Computed values

With r2SCAN, we obtain for rhombohedral Th₂Ni₁₁Zn₆ (10-11) (R-3m) (non-spin-polarized) a surface energy γ of 1.59 J m⁻². With r²SCAN+rVV10, we obtain for hexagonal ZrN (P6₃/mmc) a magnetic moment of 0.00 Bohr magnetons per atom. Calculations on tetragonal CuZn₂AlSe₄ (I-42m) with HSE06 yield a calculated Eg^dir of 2.19 eV, a density ρ of 4.95 g cm⁻³ and an energy relative to competing phases of 1 meV atom⁻¹. With HSEsol, we obtain for hexagonal RbTh₂P₃ (P6₃/mmc) an E_f of -1.21 eV/atom. With r2SCAN, we obtain for monoclinic Sc₁₇HfZr₇Al₁₅C₃₂ (Cm) an E_f of -0.66 eV/atom. Calculations on orthorhombic LiAl₄Sb₄Br (Pmn2₁) with r²SCAN+rVV10 yield an area-weighted mean surface energy from the Wulff construction of 0.42 J m⁻², a Wulff area ratio A_{hkl}/A_total for the dominant form of 57 % and a Wulff shape flatness of 2.99. Calculations on tetragonal CuAlBPN₄ (I-4) with r2SCAN yield a magnetic moment of 0.00 Bohr magnetons per atom. With HSE06, we obtain for SrCdPF (P4/nmm) a calculated band gap of 2.08 eV. Calculations on tetragonal LiInSn₂Sb₄ (I-42m) with HSE06 yield a calculated Eg^dir of 0.37 eV. With r2SCAN, we obtain for Li4MgIn2GeTe4S4 (P-42m) an E_f of -0.92 eV/atom. Calculations on orthorhombic LaScSiS (Cmcm) with r2SCAN yield a B0 of 92 GPa. Calculations on triclinic NaGdCd₁₀O₈S₄ (P1) with r2SCAN (remark: the magnetic order is undecided) yield a largest atom-resolved magnetic moment of 6.81 μB. Calculations on RuBO3 (R-3c) with r2SCAN yield a magnetic moment of 0.00 Bohr magnetons per atom. Calculations on cubic Mo₄SiTe₈ (F-43m) with r²SCAN+rVV10 yield a density ρ of 7.40 g cm⁻³, an energy relative to competing phases of 63 meV atom⁻¹ and a cohesive energy per atom of 4.00 eV/atom. With r2SCAN, we obtain for monoclinic LiV₇O₁₆ (Pm) an atomic volume of 11.3 A^3/atom. With r²SCAN, with faces that a learned potential relaxed and DFT didn't, we obtain for BaBiO3 (R3) a nanoparticle formation energy ΔEf at a size of 5 nm, using slab models relaxed only with a machine-learned interatomic potential of -1.804 eV/atom. Calculations on rhombohedral Li₃Cd₂₀SbSe₂₄ (R3) with r²SCAN+rVV10 yield a density ρ of 5.32 g cm⁻³, an energy relative to competing phases of 38 meV atom⁻¹ and a cohesive energy per atom of 2.78 eV/atom. With an estimate of Ce³⁺'s light (r²SCAN+U ΔSCF and a learned potential's force constants, scaled to measurement), we obtain for SrLa2Sc2Al2SiO12 (I41/acd) an est. Ce(III) 5d-to-4f transition energy in emission of 2.26 eV. Calculations on monoclinic W₇Te₂S₁₂ (Cm) with vdW-DF3-opt2 yield a density ρ of 7.95 g cm⁻³ and an energy relative to competing phases of 23 meV atom⁻¹. With r2SCAN, we obtain for Sr3W2O9 (C2/c) a density ρ of 7.10 g cm⁻³, an energy relative to competing phases of 17 meV atom⁻¹ and a cohesive energy per atom of 6.27 eV/atom. Calculations on trigonal SnSb₂I₂ (11-23) (P-3m1) with r²SCAN+rVV10 (remark: perhaps lowered by a distortion) yield a surface energy γ of 0.36 J m⁻². With r²SCAN+rVV10, averaged at 300 K, we obtain for trigonal Ag₂SnF₆ (P-31m) an avg. mh* of 5.19 m₀. With HSE06, we obtain for monoclinic MoSb₂O₈ (P2₁) a calculated Eg^dir of 2.77 eV. Calculations on the (100) surface of PdTi7Si16O48 (P1) with r2SCAN (remark: may be polar) yield a surface energy γ of 0.63 J m⁻². Calculations on orthorhombic Ag₂SnTe₃ (010) (Imm2) with r²SCAN+rVV10 yield a surface energy γ of 0.32 J m⁻². With r2SCAN, we obtain for ScZr2V3N3 (Pmm2) a density ρ of 6.08 g cm⁻³, an energy relative to competing phases of 36 meV atom⁻¹, a cohesive energy per atom of 6.22 eV/atom and a density of states at the Fermi energy of 0.44 per eV per atom. With r2SCAN, we obtain for orthorhombic NaCuHfSe₃ (Pnma) an E_f of -1.23 eV/atom. Calculations on cubic Hf₃ZrC₃N (Pm-3m) with r2SCAN yield an E_f of -1.32 eV/atom. With r²SCAN+rVV10, we obtain for orthorhombic NaCd₂ScHf₂S₈ (P222₁) a density ρ of 4.76 g cm⁻³, an energy relative to competing phases of 40 meV atom⁻¹ and a cohesive energy per atom of 4.83 eV/atom. With r²SCAN+rVV10, we obtain for monoclinic Rb₆Cr₂Se₇ (C2) a B0 of 18 GPa. With r2SCAN, we obtain for the O self-interstitial (Oᵢ) in cubic K₆Mo₂O₉ (Fm-3m) an Eb of one added O atom of 1.06 eV, a relaxation volume Ω_rel of an interstitial oxygen atom of 7.3 Å³ and a ΔM_tot of the cell on adding one O atom of 0.00 μB. With PBEsol, we obtain for orthorhombic RuSi (001) (Pnma) a work function Φ of 4.50 eV.